Computed values

* Ag8SiS6 [Pna21]: revPBE+D3 (remark: it relaxed far from the starting structure) lattice parameter a 14.816 Å, lattice constant b 7.228 Å, unit-cell parameter c 10.421 Å [experimental value: a = 15.024, b = 7.428, c = 10.533 Å (diffraction, on the paper's own axes)]
* Ti2SnC MAX phase: B3LYP lattice parameter a 3.184 Å, unit-cell parameter c 13.888 Å [experimental value: a = 3.164, c = 13.69 Å (211 MAX phase, hexagonal, powder, 300 K, synchrotron XRD)]